Cu3Zn3P4 (P-43m), S-on-P substitution, dopant: S, 25%
functional: DFT (PBE)
length of lattice vector a: 5.550 Å
⟨dNN⟩ (dopant site, 6-fold coordination): 2.457 Å
ΔV/V (per-atom volumes): 1.413 %

LuAu2In (Fm-3m)
functional: LAK
DOS within ~0.4 eV of EF: 0.348 states/eV per atom

Hg5Se4Te (I-4m2), (100) surface, 4.4 Å film
functional: DFT (r2SCAN)
electron affinity (EA): 4.16 eV

SnPtS2TeSe, sheet
functional: rev-vdW-DF2
remark: doubtful: it includes the strain energy of another functional's geometry
ΔHf: -0.23 eV atom⁻¹

NbWSe4 (P-6m2), Bi substituting for Se (next to 3 Nb), 6.25% Bi
functional: r²SCAN+D3(BJ)
length of lattice vector a: 3.339 Å
lattice parameter c: 13.38 Å
⟨dNN⟩ (dopant site, 3-fold coordination): 3.010 Å
ΔV/V (per-atom volumes): 1.307 %

HfTaTe4 (P-3m1), neutral Hf vacancy, 24-atom supercell
functional: DFT (PBE)
DOS within ~0.4 eV of EF: 0.622 states/eV per atom

gallium orthotantalate (GaTaO4) (I41/amd)
functional: HSE06@PBE
theoretical energy band gap: 5.74 eV
measured: GaTaO4 (P2/c): band gap = 4.61 eV (powder, diffuse reflectance)

ε-gallium monotelluride (P-6m2), 2D sheet, layer count 3
functional: r²SCAN+D3(BJ)
ionization potential (IP): 4.95 eV
measured: GaTe (C2/m): ionisation energy = 4.95 eV

PtPdCu2 (C2/m), (010) surface, thickness t = 4.1 Å
functional: DFT (PBE)
workfunction: 4.76 eV

rock-salt ScS (Fm-3m), (001) surface, 12.9 Å film
functional: DFT-LDA
remark: doubtful: it includes the strain energy of another functional's geometry
surface energy: 0.74 J m⁻²

WMo3S3Se5 (P3m1), neutral Se-on-Mo antisite (site 1 of 3), supercell size: 36 atoms, reference: pure elements
functional: PBE+D3(BJ)
defect formation energy: 5.35 eV

Ti3InN4 (Pm-3m), neutral Ti-on-In antisite, supercell size: 32 atoms, reference: pure elements
functional: PET-MAD-S 1.6 (machine-learned potential)
defect formation energy: -6.09 eV

B1 zirconium(III) nitride, neutral native N interstitial, supercell of 32 atoms, under zirconium-rich conditions
functional: AM05
remark: doubtful: it includes the strain energy of another functional's geometry
defect formation energy: 6.64 eV

pyrite-type zinc diselenide (Pa-3)
functional: DFT (PBEsol)
length of lattice vector a: 6.244 Å
measured: a = 6.29 Å (pyrite, synthesized under high pressure)

NbMoB4 (Pmmm), Cl-on-B substitution (site 1 of 2), 1 in every 16 substituted
functional: DFT (PBEsol)
energy of substitution: 6.66 eV

ordered Sn0.125Ge0.625Si0.25 (R3m), neutral Ge vacancy (site 4 of 5), supercell size: 32 atoms, reference: pure elements
functional: TPSS
remark: doubtful: it includes the strain energy of another functional's geometry
defect formation energy: 2.46 eV